DFT results

| Crystal | Symmetry | Theory | Mean atomic volume [A^3/atom] | experiment |
|---|---|---|---|---|
| smithsonite (zinc(II) carbonate) | R$\bar{3}$c, rhombohedral | DFT (PBEsol) | 9.3 | volume 9.39 Å³/atom (diffraction) |
| B2 PdCa | - | DFT (PBE) | 22.1 | - |